First-principles data

(0 1 0)-oriented YBiO₄ surface (C2/c), 16.6 Å film
functional: vdW-DF-C09
ionization energy: 6.9 eV

Tl₂AlF₅ (I4mm)
functional: r2SCAN+rVV10
cell volume per atom: 18 Å3/atom
experiment: Tl2AlF5 (Cmcm): volume 19.32 Å³/atom (diffraction)

Mg₆Ir₂Rh (P-3m1)
functional: DFT-PBEsol
E_form: -0.3 eV/atom

MgCd₂Zn₃Se₆ (Cm)
functional: DFT-HSE06
calculated widest gap in the density of states around EF: 2.128 eV
calculated ε(lowest unoccupied) − ε(highest occupied): 2.128 eV